First-principles data

1. TeSe11 in C2: r2SCAN+D3(BJ) electron effective mass 0.22 m_0
2. C15 NaPt2 in Fd-3m, neutral interstitial O, periodic cell with 24 atoms: GGA-PBE electronic density of states near the Fermi level (within about 0.4 eV) 0.471 states/eV per atom
3. GeSiC2 in R3m, neutral Cu interstitial, 28-atom cell: GGA-PBE largest displacement of a host atom 0.128 Å
4. cubic caesium lithium molybdate (CsLiMoO4) in F-43m, Co on the Li site, 1/4 substitution: HSE (remark: doubtful) calculated width of the largest electronic gap close to E_F 3.534 eV [measured: undoped CsLiMoO4 (F-43m): optical gap = 4.2 eV (single crystal, optical absorption edge)]
5. 2H-WSe2 in P63/mmc: optB86b-vdW atomic volume 20.6 Å3/atom [measured: volume = 20.15 Å³/atom (diffraction)]
6. orthorhombic ZrPtSi2 in Pmn21, neutral antisite Pt on the Zr sublattice, relative to the pure elements, supercell of 32 atoms: GGA-PBE (remark: doubtful: it includes the strain energy of another functional's geometry) ΔE_f 2.18 eV
7. NiSe in P4/nmm, sheet, 1 layer: PBE+D3(BJ) (remark: doubtful) mean nearest-neighbour distance 2.332 Å, thickness t measured between outermost atomic centres 2.697 Å, unit-cell parameter a 3.806 Å
8. rhombohedral Zr2V3Fe in R-3m, Sc on the Zr site, doped with 25% scandium: GGA-PBEsol unit-cell parameter a 5.163 Å, cell parameter along the c axis 11.88 Å, mean dopant-site bond length (CN = 16) 2.997 Å, ΔV_atom/V_atom -0.474 %
9. wurtzite HgS in P63mc, (10-10) surface, 14.4 Å film: r²SCAN valence band maximum below the vacuum level 5.74 eV [measured: HgS (phase not stated): ionisation energy = 5.9 eV (photoelectric threshold)]
10. GaInPSb in R3m, (11-20) surface, 6.4 Å film: GGA-PBEsol calculated bandgap energy 0.23 eV
11. Ge2Sb2Te5 in Cm: PET-OMat-S (machine-learned potential) atomic volume 32.3 Å3/atom
12. In4Te2SeS in P3m1, neutral Te-on-In antisite (site 1 of 4), 32-atom cell: PBE+D3(BJ) (remark: doubtful: the moment doesn't fit the electron count, so bands are partly filled on this k-mesh) calculated width of the largest electronic gap close to E_F 0.285 eV, calculated energy gap between occupied and unoccupied states 0.000 eV